Simulation summary

Formula & Symmetry & System & Functional & Remark & Enthalpy of formation [eV/atom] & observed \\
\hline
Hf1 N4 Nb1 Ta1 Ti1 & P2/m & 1/1 superlattice & SevenNet-0 (machine-learned potential) & - & -1.40 & - \\
tetragonal KNbO₃ & - & - & PBEsol & doubtful: it includes the strain energy of another functional's geometry & -2.71 & KNbO3 (orthorhombic perovskite, Amm2): formation enthalpy = -2.769 eV/atom (powder, 298 K, oxide melt solution calorimetry with thermochemical cycle) \\
ordered Sn₀.₂₅Si₀.₇₅ & Pmn2₁ & - & SevenNet-l3i5 (machine-learned potential) & - & 0.15 & - \\
Hf1 Pd1 Si4 Ti1 Zr1 & Pm & 2/2 superlattice & PET-OMat-S (machine-learned potential) & - & -0.63 & - \\
As1 P1 Pd2 Sr1 & I4mm & - & PBE & - & -0.79 & - \\
double perovskite Ba2MnWO6 & Fm-3m & - & RPBE & doubtful: it includes the strain energy of another functional's geometry & -2.29 & - \\
Co1 Fe2 Mn1 Ni2 Pd2 & Pmmm & 1/1 superlattice & PBEsol & - & 0.02 & - \\
Mg3AsP & Cmme & 1 + 1 superlattice & PBE+D3(BJ) & doubtful: it includes the strain energy of another functional's geometry & -0.46 & - \\